DFT results

| Formula | Space group | Case | Functional | Remark | Result | lab value |
|---|---|---|---|---|---|---|
| ordered Hf0.2Ti0.8N | I4/mmm | (110) surface plane, 6.4 Å film | TM | - | WF 2.66 eV | - |
| Ga2Al2NP3 | Cm | - | DFT (PBEsol) | doubtful: the gap is so narrow that the bands may be inverted | electron effective mass m* 0.33 m_e | - |
| ordered ScP0.5As0.5 | R-3m | (11-20) surface plane, 5.6 Å film | DFT (r2SCAN) | - | N(E) within ~0.2 eV of EF 0.355 states/eV per atom | - |
| V5Ni | Cmmm | (010) surface, 18.1 Å film | v2-sregTM | - | calculated band gap Eg 0.00 eV | - |
| Y2Sc2BiTe3 | Cmmm | - | SOGGA11 | - | N(E) within ~0.4 eV of EF 0.646 states/eV per atom; alloy formation enthalpy from the Cmmm parent compounds Sc4BiTe3 and Y4BiTe3 20.39 meV atom⁻¹ | - |
| tetragonal Ag2CdI4 | I-42m | (101) surface plane, 22.7 Å film | DFT (PBEsol) | - | calculated direct band gap 1.875 eV | - |
| SrIn8 | I4/mmm | (100) surface plane, 4.9 Å film | DFT (PBEsol) | - | WF 4.17 eV | - |
| Ru2AuAl3 | P4/mmm | - | SevenNet-0 (machine-learned potential) | - | V/N 14.4 A^3/atom | - |
| Y3Ir | Pnma | (010) surface plane, 4.6 Å film | r2SCAN+SOC | - | N(E) within ~0.2 eV of EF 0.775 states/eV per atom | - |
| Mg3Y2Au4 | - | (10-10) thin film, about 8 Å thick (on the ordered crystal's own axes), with Ag for the outermost Au | HSE12 | - | WF 3.34 eV | - |
| CaZnAsH | R-3m | neutral missing H atom, 56-atom cell | DFT (PBEsol) | doubtful: the moment doesn't fit the electron count, so bands are partly filled on this k-mesh | cell spin magnetic moment 0.750 Bohr magnetons; largest local magnetic moment (spin contribution) 0.080 Bohr magnetons | - |
| Ag25Ge2 | Immm | close pair | GFN1-xTB (tight binding) | doubtful: the run may have ended in a false, metastable or unconverged electronic or spin state | pairwise interaction energy ΔE_int (positive = repulsive) -5.926 eV | - |
| Sr2PdAg3Sb4 | P-4m2 | neutral Ag-on-Sb antisite (site 3 of 3), 40-atom cell, from the pure elements | hybrid DFT (HSE06) | doubtful: it includes the strain energy of another functional's geometry | E_form 1.28 eV | - |
| Ba2PtSi | Amm2 | (010) surface plane, 10.1 Å film | optB86b-vdW | doubtful: it includes the strain energy of another functional's geometry | surface energy σ 0.75 J/m^2 | - |
| Cd2Ta2O7 | C2/m | - | DFT (r2SCAN) | - | strong-absorption edge at α = 10 × 10⁴ cm⁻¹ 4.533 eV; reflectivity at 589 nm 11.11 %; refractive index n (λ = 589 nm) 2.000; optical extinction coefficient at a wavelength of 589 nm 0.000; refractive index n (λ = 193 nm) 2.240; optical extinction coefficient at a wavelength of 193 nm 0.720 | - |
| NaIn3 | Pm-3m | neutral interstitial O, 32-atom cell | hybrid DFT (HSE06) | - | N(E) within ~0.4 eV of EF 0.346 states/eV per atom | - |
| HfZrNbN2 | R3m | - | HSE03 | - | N(E) within ~0.4 eV of EF 0.309 states/eV per atom | - |
| LaGaSbBi | P2_1 | Ge atom occupying a Bi lattice site, 1 in 8 | DFT (r2SCAN) | doubtful | ΔE_sub 0.52 eV | - |
| B4N3P | Amm2 | - | hybrid DFT (HSE06) | - | calculated widest gap in the density of states around EF 1.380 eV; calculated electronic gap between occupied and empty levels 1.380 eV | - |
| Zr2SnPtSe8 | P3m1 | P substituting for Se (site 3 of 8), 1 in 32 | r2SCAN+D3(BJ) | - | calculated electronic gap between occupied and empty levels 0.000 eV | - |
| SrGe2As2 | - | neutral missing Sr atom in a sheet, 35-atom cell, from the pure elements | DFT (r2SCAN) | - | E_form 3.07 eV | - |
| ordered FrBr0.4I0.6 | C2/m | (110) surface plane, 10.1 Å film | MGGAC | - | calculated band gap Eg 4.75 eV | - |
| RbSnInCl6 | P312 | (11-20) surface, 3.5 Å film | DFT (r2SCAN) | - | surface energy σ 0.14 J/m^2 | - |
| W2GeSi3 | P21/m | (100) surface, 9.1 Å film | HSE03+SOC | - | N(E) within ~0.2 eV of EF 0.352 states/eV per atom | - |
| SrLaCo | Cmcm | (001) surface plane, 3.9 Å film | DFT (r2SCAN) | - | calculated band gap Eg 0.00 eV | - |
| GaAl2N2P | P3m1 | (11-20) surface, 8.3 Å film | r2SCAN+D3(BJ) | - | valence band maximum below the vacuum level 4.85 eV | - |
| K2HN3C3O3 | Cmcm | - | TASK | - | calculated widest gap in the density of states around EF 5.660 eV; calculated electronic gap between occupied and empty levels 5.660 eV | optical gap 4.94 eV (UV absorption cut-off edge) |
| ordered LaP0.8As0.2 | - | (001) thin film, about 11 Å thick ({110} on the underlying cubic axes), with Sc for the outermost La | vdW-DF-cx+U | - | N(E) within ~0.2 eV of EF 0.612 states/eV per atom | - |
| MnRuRh2Ga2 | Cm | - | DFT (PBEsol) | - | magnetization M 0.59 μ_B/atom | - |
| VAu | P2_1/m | (010) surface plane, 4.1 Å film | WC | - | surface energy σ 1.97 J/m^2 | - |
| wurtz-stannite Cu2CdSnS4 | - | Hg atom occupying a Cd lattice site, 1 in 4 | SevenNet-l3i5 (machine-learned potential) | - | ΔE_sub 0.95 eV | - |
| Sr3Mg2Zn7 | C2/m | - | DFT (PBEsol) | - | N(E) within ~0.4 eV of EF 0.510 states/eV per atom | - |